compound; symmetry; experiment; theory; V/N [Å³/atom]
YNi₂B₆; Immm, No. 71; -; r2SCAN; 9.0
LiAg2CuBr4; Pmn21; -; r²SCAN+rVV10; 26.1
TaCo₂Rh; P4/mmm, No. 123; -; r2SCAN; 12.9
Ba₂GaTeS₅; Cmc2₁, No. 36; -; r²SCAN+rVV10; 26.4
SrH₂BrF₈; P-1, No. 2; -; r2SCAN; 13.4
CoIrPt₆; I4/mmm, No. 139; -; r2SCAN; 14.7
Ba6Sb2PS; P21/c; -; r²SCAN+rVV10; 41.2
Pt₂TaGa; P4/mmm, No. 123; -; r2SCAN; 15.4
C₁₂H₈CdN₈S₂; P-1, No. 2; volume = 12.05 Å³/atom (173 K, diffraction); r²SCAN+rVV10; 11.5
Ni₁₄GaSn; P4/mmm, No. 123; -; r2SCAN; 11.2
Tl₃Zn₂Cl₂F₅; I4/mmm, No. 139; -; r²SCAN+rVV10; 17.6
Sc₇Sb; Fm-3m, No. 225; -; r2SCAN; 23.9
K₂HgTeSe; P2₁/m, No. 11; -; r²SCAN+rVV10; 34.8
Rb2Ca(SeO3)2; R-3m; -; r2SCAN; 17.6
Sr2MnInSe5; Cmc21; -; r²SCAN+rVV10; 26.5
YAsO₃; R-3, No. 148; -; r²SCAN+rVV10; 16.7
Li2MnSiO4; Pnma; Li2MnSiO4 (Pmn21): volume = 10.52 Å³/atom (295 K, diffraction); r²SCAN+U; 10.6
KYb3F10; Fm-3m; volume = 13.34 Å³/atom (diffraction); r2SCAN; 13.2
CeNiNpS₄; P2₁/m, No. 11; -; r2SCAN; 20.4
ScTi₃Ni₄; R-3m, No. 166; -; r2SCAN; 14.1
La₂YbPdPt₂Sn₃; Amm2, No. 38; -; r2SCAN; 23.2
Y₆Mg₂₃Au; Fm-3m, No. 225; -; r2SCAN; 24.5
YTiSi₃; P6₃/mmc, No. 194; -; r2SCAN; 18.1
Zr2RuPtSb2; I-42d; -; r2SCAN; 21.2